Calculated properties

formula; symmetry; case; functional; result; expt.
TaPtNi2; P4/mmm; -; AM05; volume per atom 13.1 A^3/atom; -
tantalum monoarsenide; Pnma; -; DFT (PBEsol); mean density of states in a window of roughly ±0.2 eV centred on EF 0.347 states/eV per atom; -
Ti4Si5Ge3; Cm; -; HSE06 hybrid DFT; mean density of states in a window of roughly ±0.4 eV centred on EF 0.217 states/eV per atom; -
Tl2RuCl2Br4; C2/m; under biaxial strain of -2.25% in the (010) plane; SevenNet-l3i5 (machine-learned potential); volume per atom 30.3 A^3/atom; -
Fe3Ni5; R-3m; at 2.5 GPa; PBEsol+DMFT; "largest screened d-shell local moment in the paramagnetic phase 1.835 μ_B; max. d-shell μ_inst 2.382 μ_B"; -
rutile MgF2; P42/mnm; +1% biaxial strain in the (110) plane; HSE06 hybrid DFT; calculated smallest direct gap 9.343 eV; unstrained MgF2 (P42/mnm): band gap = 12.4 eV (reflectance)
Hf3ScP2; P-4m2; -; PET-OMat-S (machine-learned potential); lowest zone-center optical phonon frequency (negative if imaginary) 91.45 cm-1; -
Co2Pt4AuPd; P4mm; -; r2SCAN meta-GGA; "mean density of states in a window of roughly ±0.2 eV centred on EF 0.926 states/eV per atom; spin polarisation near the Fermi level -44.43 %; maximum atom-resolved spin moment 2.211 μ_B"; -
HfSiS; P4/nmm; -; DFT (PBEsol); compression modulus 149 GPa; -
ScPb2NbO6; Amm2; -; DFT (PBEsol); compression modulus 109 GPa; -
Mn3Ga4; Immm; -; DFT (PBEsol); volume per atom 13.6 A^3/atom; -
Pb3Nb2TiO9; P-3m1; with the lattice vectors of Ba3Nb2TiO9; HISS; calculated bandgap energy 0.00 eV; -
RbTlLi2Cd2Te4; C222; -; HSE06 hybrid DFT; formation enthalpy -0.84 eV per atom; -
K2Cd2STeSe; Cm; under biaxial strain of +0.75% in the (001) plane; LAK; calculated smallest direct gap 1.912 eV; -
Nb4Co3PtSi8; I-42m; -; PET-OMat-S (machine-learned potential); volume per atom 14.3 A^3/atom; -
Cs2LiIrO6; Fm-3m; -; MACE-MPA-0 (machine-learned potential); lowest zone-center optical phonon frequency (negative if imaginary) -102.9 cm-1; -